Calculated properties

When CsWO3F [P-1] is calculated with r2SCAN, the electronic permittivity by r2SCAN is 2.87.

When magnesium boronitride [P6_3/mmc] is calculated with r2SCAN, the electronic permittivity by r2SCAN is 3.83.

We ran r2SCAN on F6Na3Tl [P2_1/c] and found that its electronic permittivity by r2SCAN is 2.14.

When AcZrO2N [Pc] is calculated with r2SCAN, the electronic permittivity by r2SCAN is 5.79.

We ran r2SCAN on Sr3Cd2As2S2 [R-3m] and found that its electronic permittivity by r2SCAN is 7.04.

In the lab, SiO2 (P41212) shows an electronic permittivity of 2.2 (along c). When α-cristobalite silicon dioxide is calculated with r2SCAN, the electronic permittivity by r2SCAN is 2.20.

When MoSe2 (P63/mmc) is measured, the electronic permittivity is 17.1 (2H, in the basal plane, infrared reflectivity). We ran r2SCAN on 2H-molybdenum(IV) selenide and found that its electronic permittivity by r2SCAN is 12.87.

When HfZrAl2C2N2 [R-3m] is calculated with r2SCAN, the electronic permittivity by r2SCAN is 10.84.

When SrZnO2 [Pnma] is calculated with r2SCAN, the electronic permittivity by r2SCAN is 3.89.

When BeTe4Zn3 [P3m1] is calculated with r2SCAN, the electronic permittivity by r2SCAN is 7.42.

We ran r2SCAN on ZnIn4Al2SiP8 [P2] and found that its electronic permittivity by r2SCAN is 9.07.

When OsSiTe [Pmn21] is calculated with r2SCAN, the electronic permittivity by r2SCAN is 17.74.